Computed values

* MgO4Rb2Ti (#9): r²SCAN formation enthalpy -2.68 eV atom⁻¹
* Ag2CaTe2 (#164): r2SCAN+rVV10 formation enthalpy -0.80 eV atom⁻¹
* CaRhGeH (P4/nmm): r²SCAN formation enthalpy -0.49 eV atom⁻¹
* Ge2MgNi2 (#139): GGA-PBE formation enthalpy -0.24 eV atom⁻¹
* N2Na2Si (#60): r²SCAN formation enthalpy -0.78 eV atom⁻¹
* NaAu(IO3)4 (P1): r²SCAN formation enthalpy -0.43 eV atom⁻¹
* Li2MoO3 (#12): r2SCAN+U formation enthalpy -2.16 eV atom⁻¹
* BKPt (#187): r²SCAN formation enthalpy -0.19 eV atom⁻¹
* ScZr (#221): r²SCAN formation enthalpy 0.18 eV atom⁻¹
* Nb4C3 (Pm-3m): r2SCAN+rVV10 formation enthalpy -0.52 eV atom⁻¹
* TlSr2BiS4 (P2/c): r2SCAN+rVV10 formation enthalpy -1.48 eV atom⁻¹
* KBeSb (P63/mmc): r²SCAN formation enthalpy -0.36 eV atom⁻¹
* Li2LaAl4 (R-3m): GGA-PBEsol formation enthalpy -0.28 eV atom⁻¹
* In2MgTe3 (#63): r2SCAN+rVV10 formation enthalpy -0.52 eV atom⁻¹
* Li4O5W (#79): r2SCAN+U formation enthalpy -2.34 eV atom⁻¹
* AgSSbSe (#216): r²SCAN formation enthalpy -0.20 eV atom⁻¹
* NaS2Ta (#186): r²SCAN formation enthalpy -1.35 eV atom⁻¹
* BaKNbO4 (#62): r²SCAN formation enthalpy -2.88 eV atom⁻¹
* NbO3Sr (#140): r²SCAN formation enthalpy -3.09 eV atom⁻¹
* CaNa2Tl (#99): r2SCAN+rVV10 formation enthalpy -0.21 eV atom⁻¹
* orthorhombic PdS2: optB86b-vdW formation enthalpy -0.31 eV atom⁻¹; vs experiment: formation enthalpy -18.7 kcal/mol (298 K)
* Hg2TaOF4 (P-1): r2SCAN+rVV10 formation enthalpy -2.49 eV atom⁻¹
* KSbP2S6 (P212121): r2SCAN+rVV10 formation enthalpy -0.57 eV atom⁻¹
* Bi2HgS4 (C2/m): r2SCAN+rVV10 formation enthalpy -0.35 eV atom⁻¹
* CuTe3ThTl (#63): r2SCAN+rVV10 formation enthalpy -0.86 eV atom⁻¹
* Na2GeAs2 (Ibam): r2SCAN+rVV10 formation enthalpy -0.39 eV atom⁻¹
* Sc3B2NS (R3m): r²SCAN formation enthalpy -1.56 eV atom⁻¹
* Sb4SnTe7 (#164): r2SCAN+rVV10 formation enthalpy -0.16 eV atom⁻¹; vs experiment: formation enthalpy -202.4 kJ/mol (powder, 298 K, EMF of concentration cells)
* low quartz (O2Si): r²SCAN formation enthalpy -3.02 eV atom⁻¹; vs experiment: formation enthalpy -3.1463 eV/atom (α-quartz, 298 K)
* HI2Y (#156): r2SCAN+D4 formation enthalpy -1.13 eV atom⁻¹
* VSbO4 (C2/c): r2SCAN+rVV10 formation enthalpy -2.06 eV atom⁻¹
* B6Pu (#221): r²SCAN formation enthalpy -0.51 eV atom⁻¹